Calculated properties

Hf3Ge2 (P4/mbm), (111) surface by r²SCAN => specific surface energy 1.99 J/m^2
Sr23YZr4O32 (Cmmm) by r2SCAN0 => calculated energy gap 0.00 eV
PNF<sub>2</sub> (Cmc2<sub>1</sub>), Si substituting for P by the study of a defect (r2SCAN+rVV10, along one configuration coordinate) => defect Huang-Rhys factor S 10.9, width of the acceptor-related luminescence band at room temperature 0.824 eV
ordered InAs<sub>0.75</sub>P<sub>0.25</sub> (Pmm2), Mg substituting for In by a hydrogen-like model (on r2SCAN+rVV10's band mass) (remark: a hydrogen-like estimate) => acceptor ionisation energy (E<sub>A</sub> − E<sub>V</sub>) 0.02 eV, energy separation between the deepest defect level and the nearest band edge 0.02 eV
(20-1)-oriented RbAlTi<sub>3</sub>O<sub>8</sub> surface (Cm) by r²SCAN (remark: may be polar) => specific surface energy 1.31 J/m^2
MgAlSiN<sub>3</sub> (Cc) by DD-r2SCANH => calculated energy gap 6.20 eV
SnBr<sub>4</sub> (P2<sub>1</sub>/c) by r²SCAN => ion-clamped dielectric constant (r²SCAN) 3.31
Cu<sub>17</sub>Sn<sub>2</sub> (R-3m) by r2SCAN+rVV10 => formation energy from the elements 0.10 eV atom⁻¹
(001)-oriented Hf<sub>3</sub>Mo<sub>2</sub>N<sub>3</sub> surface (I4/mmm) by the study of adsorption in HSE06 (starting from r2SCAN's structures) => ΔE_O* (HSE06) -0.705 eV
Sn7W8TcO32 (C2) by HSE => calculated energy gap 1.71 eV
Sr2CaF6 (Immm) by r²SCAN => mass density 3.99 g/cc, ΔE vs. competing phases 12 meV/atom, E<sub>coh</sub> per atom 5.45 eV atom⁻¹
(011)-oriented ordered BiSe<sub>0.5</sub>S<sub>2.5</sub> surface (Cmcm) by r2SCAN+rVV10 (remark: perhaps lowered by a distortion) => specific surface energy 0.20 J/m^2
Ba<sub>3</sub>Ga<sub>3</sub>N<sub>5</sub> (C2/c) by GGA-PBEsol => volume 17.0 Å³/atom [observed: volume 17.38 Å³/atom (293 K, diffraction)]
Fe5Ni (Cmmm), (010) surface by r²SCAN => fluorine adsorption energy calculated with the r²SCAN functional -1.36 eV
Ba<sub>2</sub>SiTe<sub>4</sub> (P2<sub>1</sub>/m), neutral Te vacancy by r²SCAN => vacancy-induced change in total magnetic moment 0.00 μB
La<sub>6</sub>Sn<sub>3</sub>O<sub>2</sub> (Cmmm) by r²SCAN => formation energy from the elements -1.58 eV atom⁻¹
Zn<sub>3</sub>V<sub>2</sub>O<sub>8</sub> (Cmce) by r2SCAN, quasi-harmonic to first order => α<sub>V</sub>/3 at 300 K (r2SCAN) 10.5 ppm/°C, linear thermal expansivity α averaged from 300 K to 1000 K using the r2SCAN meta-GGA 11.8 ppm/°C, average Grüneisen parameter at 300 K (r2SCAN) 1.41, thermal pressure coefficient αK_T at 300 K calculated with r²SCAN 3.98 MPa/K [observed: linear thermal expansion coefficient 18.1 10⁻⁶/K (298 to 873 K, mean coefficient)]
SrAs<sub>2</sub>O<sub>6</sub> (P-31m) by HSE => calculated energy gap 5.67 eV
BaZrTeO<sub>6</sub> (P-31c) by HSE => calculated minimum direct energy gap 4.64 eV
zircon-type HfSiO<sub>4</sub> by PBE0 => calculated minimum direct energy gap 8.40 eV, mass density 6.94 g/cc, ΔE vs. competing phases -24 meV/atom [observed: density 7 g/cm³ (hafnon, zircon type)]
HfMnSi (Pnma) by r²SCAN => net spin moment 0.00 μB per atom
NiAl<sub>2</sub> (I4/mmm) by r²SCAN => rigidity modulus 78 GPa, E-modulus 193 GPa
(211)-oriented ZrCr<sub>5</sub>P<sub>3</sub> surface (P2<sub>1</sub>/m) by r²SCAN => specific surface energy 1.41 J/m^2
(011)-oriented Ti(CO<sub>3</sub>)<sub>2</sub> surface (P2<sub>1</sub>/c) by r2SCAN+rVV10 => specific surface energy 0.76 J/m^2